Computed values

DFT (PBEsol) run on AuRuTi4 [P4/mmm] finished: reflectance at 589 nm = 62.23 %, n(589 nm) = 3.740, extinction coefficient k at 589 nm = 4.140, n(193 nm) = 1.169, extinction coefficient k at 193 nm = 2.435
DFT (PBEsol) run on BeLi2SiTe4 [P1] finished: me* = 0.49 m0
DFT (PBEsol) run on Pt3Cr2 [I4/mmm] finished: near-Fermi-level density of states (DOS, window half-width ≈ 0.2 eV) = 1.041 states/eV per atom, spin polarization near EF = 9.00 %
DFT (PBEsol) run on AlCuIrZr [P-43m] finished: volume per atom = 15.4 Å^3/atom
r2SCAN+D3(BJ) run on Al3Ga5Se5S3 [P3m1], P = 6 GPa (remark: doubtful) finished: me* = 0.70 m0
HSE06 hybrid DFT run on cubic K2TeBr6, uniaxially strained by -1% along [001] finished: calculated VBM–CBM gap = 2.56 eV; vs lab value: unstrained K2TeBr6 (P21/c): optical gap 2.17 eV (optical)
DFT (PBEsol) run on Cs2La2Bi2S [I4/mmm], on the lattice of Cs2Lu2Bi2S finished: near-Fermi-level density of states (DOS, window half-width ≈ 0.2 eV) = 0.444 states/eV per atom
HSE06 hybrid DFT run on ZrAl2BaO6 [R32] finished: formation energy from the elements = -2.98 eV per atom
HSE06+D3 run on CO2 [P4_2/mnm] finished: calculated VBM–CBM gap = 8.33 eV
DFT (PBEsol) run on TlK2CsCl4 [P2/m], +1% isotropic strain within the (010) plane finished: harmonic mean of the directional hole effective masses = 1.772 m0, median of the energy distribution of optical transitions = 8.602 eV, strain energy = 0.507 meV/atom, avg. in-plane stress (+ = tension) = 0.296 GPa
r2SCAN meta-GGA run on HfNb3Si2C6 [P3m1] finished: volume per atom = 13.2 Å^3/atom
DFT (PBEsol) run on AlCdMg6 [P4/mmm] finished: lowest optical phonon frequency at Γ (imaginary shown as negative) = 84.28 cm⁻¹
WC run on MoTa2Ti [Immm] finished: near-Fermi-level density of states (DOS, window half-width ≈ 0.2 eV) = 1.149 states/eV per atom, average vF = 3.884 10⁵ m/s
r2SCAN meta-GGA run on GaAgTe2 [P3m1] finished: density = 6.580 g cm⁻³, mean NN distance = 2.760 angstrom, lattice parameter a = 4.089 angstrom, unit cell dimension c = 7.543 angstrom, first-shell ⟨d⟩ at the Te site = 2.845 angstrom; vs lab value: GaAgTe2 (chalcopyrite, I-42d): density 6.08 g/cm³ (298 K)
DFT (PBEsol) run on FeHf3 [Cmcm], +3% isotropic strain within the (001) plane finished: volume per atom = 19.1 Å^3/atom
DFT-LDA run on SnGaFeZr6 [P-6] finished: near-Fermi-level density of states (DOS, window half-width ≈ 0.2 eV) = 1.145 states/eV per atom